Calculated properties

## K2CdH4 in Pnma
r2SCAN results
density ρ: 2.54 g cm⁻³
decomposition energy ΔE<sub>d</sub> (compound minus competing phases): -18 meV/atom
cohesive energy per atom: 1.97 eV atom⁻¹

## B<sub>2</sub>AsP in Cmmm
HSE06 results
theoretical min. direct gap: 1.89 eV
theoretical band gap with SOC: 1.15 eV

## Pt<sub>3</sub>GeBi<sub>5</sub> in P31m
r²SCAN+rVV10 results
formation energy from the elements: -0.22 eV atom⁻¹

## Cu<sub>5</sub>Ge in C2/m
r2SCAN results
formation energy from the elements: 0.02 eV atom⁻¹

## Nb<sub>2</sub>TaO<sub>6</sub> in P-42<sub>1</sub>m, (100) surface
r2SCAN results
surface energy per unit area: 1.27 J m-2

## ZrSb2 in Pnma, (210) surface
r2SCAN results
vacuum work function: 4.37 eV

## Pt<sub>3</sub>Na<sub>2</sub>P in R-3m
r2SCAN results
net magnetic moment μ: 0.00 μB per atom

## PoO<sub>4</sub>Te in P2<sub>1</sub>2<sub>1</sub>2<sub>1</sub>
r²SCAN+rVV10 results
formation energy from the elements: -1.13 eV atom⁻¹

## ZnIr<sub>2</sub>Ru<sub>3</sub>Si<sub>4</sub> in P2<sub>1</sub>2<sub>1</sub>2<sub>1</sub>
r2SCAN results
density ρ: 10.80 g cm⁻³
decomposition energy ΔE<sub>d</sub> (compound minus competing phases): 45 meV/atom
cohesive energy per atom: 5.88 eV atom⁻¹
D(E<sub>F</sub>): 0.20 per eV per atom

## Cu<sub>2</sub>SiTe<sub>2</sub>Se in Cmc2<sub>1</sub>
r²SCAN+rVV10 results
net magnetic moment μ: 0.00 μB per atom

## parakeldyshite (ZrNa<sub>2</sub>Si<sub>2</sub>O<sub>7</sub>) in P-1
r2SCAN results
density ρ: 3.40 g cm⁻³
decomposition energy ΔE<sub>d</sub> (compound minus competing phases): -8 meV/atom
cohesive energy per atom: 6.09 eV atom⁻¹
experimental value: density 3.34 g/cm³ (triclinic, single crystal, X-ray density, X-ray diffraction)

## GaInMgS<sub>4</sub> in P4<sub>1</sub>22
r2SCAN results
shear modulus G: 38 GPa
E: 98 GPa

## AgNiO2 in P1
r2SCAN results
weighted surface energy of the Wulff shape: 0.54 J m-2
dominant facet family's share of the equilibrium crystal shape (ECS) area: 58 %
equilibrium crystal shape (ECS) flatness: 2.5

## Cu<sub>5</sub>La<sub>3</sub> in Cmcm
r2SCAN results
bulk modulus B<sub>0</sub>: 61 GPa

## LaBi2O4Cl in P4/mmm
r2SCAN results
formation energy from the elements: -2.18 eV atom⁻¹

## SnCaS<sub>2</sub> in P2<sub>1</sub>/m, neutral Vac<sub>S</sub>
HSE06+D3 results
vacancy-induced Δμ<sub>tot</sub>: 0.00 μ_B

## V2O3 in Ia-3
HSE06 results
average volume per atom: 10.3 Å³ per atom
experimental value: V2O3 (R-3c): volume 9.91 Å³/atom (diffraction)

## Ba12BiV7O30(O2) in Cm
r2SCAN results
average volume per atom: 16.1 Å³ per atom

## Ti<sub>2</sub>YCeLa<sub>2</sub>O<sub>10</sub> in Pm
PBEsol results
average volume per atom: 14.4 Å³ per atom

## Ga<sub>3</sub>Cu<sub>2</sub>Co<sub>12</sub>Fe<sub>15</sub> in P-4m2
r2SCAN results
formation energy from the elements: -0.17 eV atom⁻¹

## In<sub>4</sub>LaBa<sub>2</sub>B<sub>4</sub>N<sub>4</sub> in P-6m2
PBEsol results
weighted surface energy of the Wulff shape: 0.27 J m-2
dominant facet family's share of the equilibrium crystal shape (ECS) area: 83 %
equilibrium crystal shape (ECS) flatness: 9.53
elongation of the equilibrium crystal shape: 1
sphericity Ψ of the equilibrium particle shape: 0.46

## ZnInO(BO3) in Pnma
r²SCAN+rVV10 results
average volume per atom: 10.7 Å³ per atom

## Cs6Pb5InBr18 in P-1
r²SCAN+rVV10 results
bulk modulus B<sub>0</sub>: 19 GPa

## ordered Ga<sub>0.125</sub>Al<sub>0.875</sub>Sb in P3m1
HSE06 results
theoretical band gap with SOC: 1.08 eV